DFT results

lanthanum aluminum hydride La2Al12H [Amm2], spin-paired calculation by DFT-r2SCAN => cell volume per atom 18.6 Å³/atom
Ba-Au-Bi compound BaAuBi [P4/nmm] by r²SCAN+rVV10 => cell volume per atom 32.6 Å³/atom; vs experiment: BaAuBi (P63/mmc): volume 31.84 Å³/atom (diffraction)
LuSbO4 [P2/c] by DFT-r2SCAN => cell volume per atom 12.4 Å³/atom
Ra-Ba-Pd-Cd compound Ra2Ba2Pd11Cd2 [R-3m] by DFT-r2SCAN => cell volume per atom 22.3 Å³/atom
HfSiO4 [I41/amd] by DFT-r2SCAN => cell volume per atom 10.8 Å³/atom; vs experiment: volume 10.73 Å³/atom (diffraction)
LaBiOS2 [P4/nmm] by r²SCAN+rVV10 => cell volume per atom 22.7 Å³/atom
Rb-Pd-Pt compound Rb2Pd2Pt [R-3m] by DFT-r2SCAN => cell volume per atom 37.6 Å³/atom
barium platinum phosphide BaPtP [P213] by DFT-r2SCAN => cell volume per atom 23.6 Å³/atom
Rh2Ir2Be3 [I4/mmm] by DFT-r2SCAN => cell volume per atom 11.2 Å³/atom
Ba2PCl [R-3m] by r²SCAN+rVV10 => cell volume per atom 34.8 Å³/atom; vs experiment: volume 35.15 Å³/atom (diffraction)
MgHg2CdS4 [P-4m2] by DFT-r2SCAN => cell volume per atom 25.0 Å³/atom
antimonyl chloride [P4/nmm] by r²SCAN+rVV10 => cell volume per atom 17.7 Å³/atom; vs experiment: SbOCl (P21/c): volume 22.66 Å³/atom (diffraction)
Zr3Nb2Ga3B [P63/mcm] by DFT-r2SCAN => cell volume per atom 17.1 Å³/atom
Au-In-Ga-Sn compound Au2InGa2Sn [R3m] by r²SCAN+rVV10 => cell volume per atom 21.4 Å³/atom
ScNi2Zn [Fm-3m] by DFT-r2SCAN => cell volume per atom 13.4 Å³/atom
neodymium platinum silicide NdPtSi [I41md] by DFT-r2SCAN => cell volume per atom 21.3 Å³/atom
sodium barium oxide Na4BaO3 [C2/m] by DFT-r2SCAN => cell volume per atom 15.9 Å³/atom
lithium tin selenide Li2SnSe3 [Cc] by r²SCAN+rVV10 => cell volume per atom 25.2 Å³/atom; vs experiment: volume 25.08 Å³/atom (173 K, diffraction)
HfGeS4 [P2/m] by r²SCAN+rVV10 => cell volume per atom 22.9 Å³/atom
Nd-Cu-Al compound Nd3CuAl5 [Imma] by DFT-r2SCAN => cell volume per atom 20.8 Å³/atom
ScZrPo2Te2 [P2/m] by r²SCAN+rVV10 => cell volume per atom 31.8 Å³/atom
thorium gold arsenide ThAuAs [P4/nmm] by r²SCAN+rVV10 => cell volume per atom 24.2 Å³/atom
calcium germanide CaGe [Cmcm] by DFT-r2SCAN => cell volume per atom 24.6 Å³/atom
thorium oxyfluoride [P63/mmc] by DFT-r2SCAN => cell volume per atom 13.0 Å³/atom
actinium palladium bismuth telluride AcPdBiTe [P4/nmm] by DFT-PBE => cell volume per atom 28.6 Å³/atom
zirconium vanadium ruthenium germanide ZrV2Ru5Ge2 [R-3m] by DFT-r2SCAN => cell volume per atom 14.1 Å³/atom
platinum germanide Pt3Ge [R-3c], spin-paired calculation by r²SCAN+rVV10 => cell volume per atom 15.1 Å³/atom
Co-Ni-Al compound Co2NiAl3 [P-3m1] by DFT-r2SCAN => cell volume per atom 11.6 Å³/atom
hafnium cadmium tin boride Hf5Cd2Sn3B6 [P3m1] by DFT-r2SCAN => cell volume per atom 15.8 Å³/atom
mercury niobium telluride HgNb2Te4 [P3m1] by vdW-DF3-opt2 => cell volume per atom 28.1 Å³/atom
BiScGeTe4 [P21/m] by r²SCAN+rVV10 => cell volume per atom 32.4 Å³/atom
Hf-Ir-Al compound Hf2IrAl3 [R-3m] by DFT-r2SCAN => cell volume per atom 16.6 Å³/atom